## Ga1 N1, Te-on-Ga substitution, 1-in-18 replacement
SCAN+rVV10 results
net spin moment of the cell: 0.934 μB
largest spin moment on one atom: 0.221 μB

## Hf2 Mo1 Si2 Ta1 (space group Pmn2₁)
HSE06 results
density of states within about 0.4 eV of the Fermi level: 0.201 states/eV per atom

## Cd2 Mg1 Te3 (space group P3m1), neutral Mg monovacancy (site 1 of 2), 36-atom cell, chemical potentials of the pure elements
MS1 results
remark: doubtful: it includes the strain energy of another functional's geometry
formation energy: 4.12 eV

## C2 N2 Ni1 S2 (space group C2/m)
PBEsol+SOC results
largest spin moment on one atom: 1.289 μB
largest orbital moment on one atom, in size: 0.102 μB
experiment: ordered moment = 1.75 μB (for Ni, at 1.5 K, by neutron diffraction, on a powder)

## Al1 F6 Fr2 Tl1 (space group Fm-3m), (110) surface, 9.6-Å-thick slab
HISS results
remark: doubtful: it includes the strain energy of another functional's geometry
surface energy: 0.27 J/m²

## Nb2WS4Se2, Sb substituting for Se in a sheet, 1 in 8
HSEsol results
density of states within about 0.4 eV of the Fermi level: 0.325 states/eV per atom

## ZrS2 (space group P21/m), (100) surface, 4.8 Å film
PBEsol results
ionization energy: 5.88 eV
experiment: ZrS2 (P-3m1): ionisation energy = 6.9 eV (single crystal, (001) face, photoemission threshold)

## Cd3ZnS2Te2 (space group Pmm2), neutral Cd vacancy (next to 4 Te), 32-atom cell, from the pure elements
PBEsol results
formation energy: 2.00 eV

## Mg4Au5Al (space group P4/mmm)
r2SCAN results
lattice constant a: 3.250 Å
lattice constant c: 16.27 Å

## α′-Ag₃In (space group Pm-3m), Mg-on-In substitution, 1-in-8 replacement
HSE06 results
density of states within about 0.4 eV of the Fermi level: 0.258 states/eV per atom

## Cu4Ge (space group I4/m)
r²SCAN+SOC results
volume: 12.2 Å³ per atom

## Nb1 Pd3 Zr4 (space group P4/mmm), (110) surface, 12.0-Å-thick slab
r2SCAN results
density of states within about 0.2 eV of the Fermi level: 1.101 states/eV per atom

## Bi3 Fe3 O12 Pb1 Ti1 (space group P1)
mBEEF results
remark: not the ground state
largest spin moment on one atom: 4.079 μB

## Ge1 Ni5 Pt1 Si5 (space group Pm), neutral Ni monovacancy (site 3 of 5), 24-atom cell, chemical potentials of the pure elements
PBEsol results
formation energy: 1.69 eV

## Pd1 Ta3 (space group Pm-3n)
HSE06 results
density of states within about 0.4 eV of the Fermi level: 0.790 states/eV per atom

## Hg2 Se4 Te1 Zn3 (space group R3m), (010) surface, 8.4-Å-thick slab
HSE03 results
calculated smallest direct gap: 1.651 eV

## tetragonal AgTaO₃, (100) surface, 11.0-Å-thick slab
LDA results
electron affinity: 4.42 eV

## Ag2 Ba1 Cu1 In1 (space group I4mm)
SCAN+rVV10 results
remark: doubtful: it includes the strain energy of another functional's geometry
formation energy: -0.17 eV per atom

## LaNi2BiAs (space group P4/nmm), (100) surface, 4.4 Å film
PBEsol results
remark: doubtful: the cells may differ in a second way, such as a distortion that only some of them made, so their differences needn't come from the stated change
work function: 4.05 eV

## Al1 Ga6 La1 (space group P4/mmm)
HSE06 results
density of states within about 0.4 eV of the Fermi level: 0.282 states/eV per atom

## Co2 Hf3 Zn3 (space group P31m), neutral Zn monovacancy, 24 atoms per supercell
HSE06 results
density of states within about 0.4 eV of the Fermi level: 0.477 states/eV per atom

## Mg14MnGa (space group P-6m2), neutral N interstitial, 48-atom cell
r²SCAN+rVV10 results
density of states within about 0.4 eV of the Fermi level: 0.378 states/eV per atom
spin polarisation near the Fermi level: -13.63 %
largest spin moment on one atom: 4.384 μB

## As2 Na1 Pb2 Rb1 (space group P3m1)
PBEsol results
bulk modulus: 24 GPa

## Ge1 Ti2 (space group P4/nmm), (101) surface, 9.7-Å-thick slab
r²SCAN+SOC results
work function: 3.05 eV

## In2 Mn1 S6 Zr2 (space group C2/m), Pb-on-In substitution, 1-in-6 replacement
r²SCAN+rVV10 results
remark: not the ground state
calculated widest gap near the Fermi level: 0.494 eV
calculated gap between filled and empty levels: 0.000 eV

## ordered Hf₀.₇₅Zr₀.₂₅C (space group P4/mmm), neutral Zr monovacancy, 32-atom cell, chemical potentials of the pure elements
r²SCAN+SOC results
remark: doubtful: it includes the strain energy of another functional's geometry
formation energy: 9.45 eV

## 8H-ZnS (space group P6₃mc), vanadium-on-Zn substitution (site 2 of 4), 1-in-24 replacement
SCAN0 results
remark: doubtful: the run may have ended in a false, metastable or unconverged electronic or spin state
calculated widest gap near the Fermi level: 2.099 eV
calculated gap between filled and empty levels: 0.000 eV
experiment: undoped ZnS (8H, P63mc): band gap = 3.83 eV

## YB (space group R-3m), neutral B vacancy, 28-atom cell
HSE06 results
density of states within about 0.4 eV of the Fermi level: 0.572 states/eV per atom

## Ba3 Nb1 O9 Ta1 Ti1 (space group P3m1)
SevenNet-l3i5 (machine-learned potential) results
bulk modulus: 151 GPa

## La1 Se8 Zr4 (space group R-3m), W-on-Zr substitution (site 2 of 2), 1-in-16 replacement
PBEsol results
substitution energy: 3.78 eV

## Ca4 Ni1 (space group R-3m)
BEEF-vdW results
density of states within about 0.4 eV of the Fermi level: 0.737 states/eV per atom

## Cs1 Ga1 Se2 (space group C2/c)
r2SCAN results
remark: doubtful
electron effective mass: 0.69 electron masses